First-principles data

Q: What does optB88-vdW give for fluorite-type yttrium dihydride?
A: The bulk modulus K is 92 GPa.
Experiment gives it a bulk modulus of 85.34 GPa (polycrystal, resonant ultrasound spectroscopy).

Task: estimate the GGA-PBE result for Pt in Fm-3m.
Answer: bulk modulus K 250 GPa
When it is measured, the bulk modulus is 276.4 GPa (300 K).

Task: estimate the PET-OMat-S (machine-learned potential) result for WSiC2 in P63mc.
Answer: bulk modulus K 218 GPa

Q: What does GFN1-xTB (tight binding) give for Ga2Al2NP3 in Pm?
A: The bulk modulus K is 74 GPa.

Q: What does GGA-PBEsol give for Fe in Fm-3m (remark: doubtful)?
A: The bulk modulus K is 319 GPa.
When Fe (α (bcc), Im-3m) is measured, the bulk modulus is 167 GPa (300 K).

Q: What does rigid-ion Morse (force field) give for MgZnO2 in Pmc2_1?
A: The bulk modulus K is 134 GPa.

Q: What does r²SCAN give for C15 HfZn2?
A: The bulk modulus K is 122 GPa.

Q: What does EAM (force field) give for AgNiAl in R3m (remark: doubtful: it relaxed to a cell whose proportions differ from the given one's by over 8%)?
A: The bulk modulus K is 112 GPa.